| formula | space group | system | theory | remark | result | lab value |
|---|---|---|---|---|---|---|
| CsSbO₃ | Pm3̄m, cubic | - | MACE-MPA-0 (machine-learned potential) | - | polycrystalline longitudinal sound velocity 5.252 km s⁻¹; polycrystalline transverse sound velocity 3.233 km s⁻¹; θD from the mean sound velocity 433.5 K | - |
| Ru₃Ir | Imm2, orthorhombic | (100) face, 6.7 Å slab | PBEsol | - | specific surface energy 3.82 J/m^2 | - |
| CoNi₂ | C2/m, monoclinic | (100) face, 12.0 Å slab | PBEsol | - | magnetic moment 1.00 μB/atom | - |
| Mg2AlIn3S8 | R-3m | - | LDA | - | effective mass of electrons 0.38 m_0 | - |
| TiTaO₄ | I4₁md, tetragonal | (110) face, 7.1 Å slab | r²SCAN | - | maximum local spin moment 0.219 μB | - |
| FePtSi₂ | P2₁, monoclinic | (001) face, 4.7 Å slab | revPBE | doubtful | conduction band minimum below the vacuum level 4.84 eV | - |
| BiSbN₂F₂ | C2/c, monoclinic | Bi_Sb×, 24-atom supercell, elemental reference states | PBE+D3 | doubtful: it includes the strain energy of another functional's geometry | formation energy 1.84 eV | - |
| ordered Sc₀.₅In₀.₂₅Al₀.₂₅N | P2/m, monoclinic | Sr_Sc (site 1 of 2), at a (001) biaxial strain of -0.5% (ordered structure's axes), site fraction 1/8 | PBE | doubtful: the moment doesn't fit the electron count, so bands are partly filled on this k-mesh | net spin magnetic moment per cell 0.528 μB; maximum local spin moment 0.083 μB | - |
| ferruccite (NaBF4) | Cmcm | (001) surface, 10.3 Å film | PBE | - | conduction band minimum below the vacuum level 1.34 eV | - |
| BiSb3Se3Te3 | - | neutral Se vacancy (next to 1 Bi and 5 Sb) in a sheet, 20-atom cell | PBEsol | doubtful | conduction band minimum below the vacuum level 4.13 eV | - |
| K₂AlBZrO₆ | R3m, rhombohedral | - | MACE-MPA-0 (machine-learned potential) | doubtful: the cell and its end members may not have kept one structure | energy relative to the composition-weighted average of K₂B₂ZrO₆ and K₂Al₂ZrO₆ in their R3̄m forms 32.00 meV per atom | - |
| Si₆C₅Ge | Cm, monoclinic | Cuᵢ×, 24-atom supercell, elemental reference states | PBE | - | formation energy 3.60 eV | - |
| SrCaSbI | P4/mmm, tetragonal | - | PBEsol | doubtful | G_VRH 16.97 GPa; aggregate Young's modulus Y (VRH) 43.20 GPa; elastic stiffness c11 44.08 GPa; elastic stiffness c12 32.56 GPa; elastic stiffness c13 7.14 GPa; elastic stiffness c33 108.9 GPa | - |
| delafossite CuInO₂ | R3̄m, rhombohedral | Cu_In×, 28-atom supercell, elemental reference states | PBEsol | - | formation energy 2.96 eV | - |
| rock salt CsI | - | (110) face, 10.8 Å slab | LDA | - | ionization potential 5.37 eV | CsI (Pm-3m): ionisation energy = 6.4 eV (photoemission threshold) |
| Pt₂Si₃C₃Sn₂ | P3m1, trigonal | B_C (next to 1 Si), 1 of 12 replaced | r²SCAN | - | energy of substitution 0.64 eV | - |
| TiCu₂Al | P4mm, tetragonal | (110) face, 4.1 Å slab | PBE | - | specific surface energy 1.44 J/m^2 | - |
| PtPdNi₂Si₃Ge | Pm, monoclinic | - | LDA | doubtful: it includes the strain energy of another functional's geometry | energy relative to the composition-weighted average of PtPdNi₂Si₄ and PtPdNi₂Ge₄ in their Pm forms -0.801 meV per atom | - |
| W | Im3̄m, cubic | - | LDA | - | density of states N(E) averaged over approximately EF ± 0.4 eV 0.484 states/eV per atom | - |
| InGaS₃ | R32, rhombohedral | (101̄0) face, 3.7 Å slab | HSE06@PBE | - | calculated band gap 2.96 eV | bulk InGaS3 (P61): band gap = 2.73 eV (imaging spectroscopic ellipsometry) |
| Mg5Se2Te3 | C2/m | (100) surface, 18.3 Å film | r²SCAN | - | ionization potential 5.37 eV | - |
| GeSi4C4Sn | P3m1 | - | GFN1-xTB (tight binding) | - | density of states N(E) averaged over approximately EF ± 0.4 eV 0.082 states/eV per atom | - |
| NiO | R-3m | Au substituting for Ni, 1 in 14 | PW91 | - | net spin magnetic moment per cell 1 μB; maximum local spin moment 1.363 μB | - |
| ordered W₀.₅Mo₀.₅ | Cmmm, orthorhombic | (010) face, 4.5 Å slab | PBE | - | density of states N(E) averaged over approximately EF ± 0.2 eV 1.004 states/eV per atom | - |